- In4GaBAs6 (Pm): PBEsol volume 24.5 Å³/atom
- orthorhombic In8Bi4Se3S (C222): PET-OMat-S (machine-learned potential) volume 28.5 Å³/atom
- orthorhombic Cs2PdS2 (Cmc21): HSE06 volume 30.3 Å³/atom
- tetragonal La4ZrTi3Si4 (I-42m): SCAN+rVV10 volume 23.0 Å³/atom
- CuHg2AlTe4 (Pmn21): PBEsol volume 30.6 Å³/atom
- LiNbO3-type ZnGeO3 (R3c): LDA volume 9.4 Å³/atom
- orthorhombic CdZnS2 (Pna21): HSE06 volume 22.6 Å³/atom
- orthorhombic TaMoCo5Al (Amm2): HISS (remark: doubtful: the cell may not be fully relaxed) volume 11.7 Å³/atom
- orthorhombic CsFe2SbP (Cmcm): PBEsol volume 22.4 Å³/atom
- beta-U2N3: PET-OMat-S (machine-learned potential) volume 13.6 Å³/atom; vs observed: volume = 13.82 Å³/atom (diffraction)
- monoclinic FeCuTi4Si4 (Cm): r2SCAN volume 14.0 Å³/atom
- Cs2I3BrF2 (I4mm): PET-MAD-S 1.6 (machine-learned potential) volume 37.7 Å³/atom
- triclinic HgZn2SSe2 (P1): r2SCAN+SOC volume 23.5 Å³/atom
- monoclinic AsSBr (P21/m): rVV10 volume 25.9 Å³/atom
- rhombohedral Ti2NbMoC4 (R-3m): PET-OMAD-S (machine-learned potential) volume 10.2 Å³/atom
- orthorhombic Nb2WTiO8 (Cmmm): PET-OMat-S (machine-learned potential) volume 11.9 Å³/atom
- Mg3SiS (Imma): MACE-MPA-0 (machine-learned potential) volume 22.0 Å³/atom
- hexagonal Sr2Cu3Al6 (P-62m): PET-MAD-S 1.6 (machine-learned potential) volume 19.9 Å³/atom
- orthorhombic Y2Te3 (Fddd): HSE06 volume 35.2 Å³/atom
- monoclinic CoTi2S4 (C2/m): SevenNet-l3i5 (machine-learned potential) volume 15.8 Å³/atom
- Ag8Cu (P-1): r2SCAN volume 16.7 Å³/atom
- tetragonal Cd2SePo (I-42d): PET-MAD-S 1.6 (machine-learned potential) volume 33.2 Å³/atom
- tetragonal LaPtAuGa2 (P4/nmm): r2SCAN volume 20.2 Å³/atom
- monoclinic V6Mo (C2/m): r2SCAN volume 13.6 Å³/atom